At the DFT-PBE level, ordered Hf0.25Ti0.75Si in Pm, #6 (-1.2% equibiaxial strain in (001)) shows a maximum distance from Si to its first-shell neighbors of 2.858 Å and a strain perpendicular to the (001) plane of 1.063 %. According to DFT-PBE, CoPdB in Ima2 has a magnetization M of 0.27 μB per atom. At the DFT-PBEsol level, ZrSiC2 in P3m1, #156 shows an orientationally averaged effective hole mass (harmonic average) of 0.697 m₀. At the DFT-PBE level, Mg2Cd3STe4 in Cm, #8 shows a shortest bond length from Cd to its first coordination sphere of 2.602 Å and a maximum distance from Cd to its first-shell neighbors of 2.870 Å. According to DFT-PBE, Mg2ScNbO6 in Pmm2, #25 has a CBM effective mass of 0.49 m₀. According to DFT (LDA), ordered Hf0.5Zr0.5O2 in I41/a, #88 has a calculated energy band gap of 4.19 eV. At the PET-OMat-S (machine-learned potential) level, NiAl2O4 in Fd-3m (+1.5% uniaxial strain along [110]) shows a cell volume per atom of 9.8 A^3/atom. As measured, BP (F-43m) has a smallest direct gap of 4.25 eV (film, photo- and electroreflectance). At the SCAN level, wurtzite BP (+1% equibiaxial strain in (0001)) shows a calculated minimum vertical band gap of 2.999 eV. According to PET-OMat-S (machine-learned potential), MgPb2S2Se in Imm2 (-4.5% biaxial strain in the (001) plane, other dimensions held) has an energy relative to the unstrained structure of 41.99 meV atom⁻¹ and a mean biaxial stress (tension positive) of -6.583 GPa. According to SCAN, A15 Nb3Ge has an electronic density of states near the Fermi level (within about 0.2 eV) of 1.322 states/eV per atom. According to PW91, a 2D form of GaP has an IP of 5.37 eV. According to EAM (force field), FeCo2Pd in P4/mmm has a lowest Γ-point phonon frequency excluding acoustic modes (imaginary reported as negative) of 157.5 cm^-1. At the SevenNet-l3i5 (machine-learned potential) level, Zr3SiO8 in P-43m, #215 shows a ΔHf of -3.17 eV/atom. According to PBE+U, Mn3AsO7 in R3m has a ΔHf of -1.79 eV/atom. At the GFN1-xTB (tight binding) level, In7P6As in R3m, #160 (+0.8% equibiaxial strain in (0001)) shows a cell volume per atom of 27.1 A^3/atom. According to DFT-PBEsol, PdNiGeSi in Pm, #6 (+3% equibiaxial strain in (001)) has a maximum distance from Ni to its first-shell neighbors of 2.962 Å and a strain perpendicular to the (001) plane of -3.225 %. When unstrained KO3Br (R3m) is measured, the static permittivity is 7.3 (295 K, dielectric measurement at 2 MHz). According to DFT-PBE, KO3Br in R3m, #160 (-2% equibiaxial strain in (0001)) has a static dielectric constant κ of 6.1. According to DFT-PBE, YSc2InN4 in I-4m2, #119 (under biaxial strain of +2% in the (001) plane, other dimensions fixed) has an energy relative to the unstrained structure of 11.78 meV atom⁻¹ and a mean biaxial stress (tension positive) of 7.188 GPa. According to DFT-r2SCAN, RuPt2NiSi4 in Pm, #6 has a crystallographic density Dx of 9.849 g cm⁻³, an average nearest-neighbor distance ⟨dNN⟩ of 2.370 Å, a lattice parameter along the a axis of 5.422 Å, a lattice constant b of 3.417 Å, a unit-cell edge length c of 6.026 Å and a lattice angle β of the conventional cell of 90.52 deg. At the SCAN level, Y3Ga2Al3N8 in Pm shows an orientationally averaged effective hole mass (harmonic average) of 1.494 m₀. At the DFT-r2SCAN level, ordered Ni2Ge0.75Si0.25 in P-6m2, #187 shows a ΔHf of -0.31 eV/atom. At the PET-OMat-S (machine-learned potential) level, Fe3GaP in Pm-3m, #221 shows a cell volume per atom of 14.5 A^3/atom. According to DFT-PBEsol, SiO2 in P6222 (-3.6% uniaxial strain along [1-100], other dimensions held) has an energy relative to the unstrained structure of 11.45 meV atom⁻¹ and a uniaxial stress σ (positive in tension) of -6.855 GPa. According to DFT-r2SCAN, CdZnGa4O8 in F-43m, #216 (at 5 GPa) has a calculated energy band gap of 2.76 eV.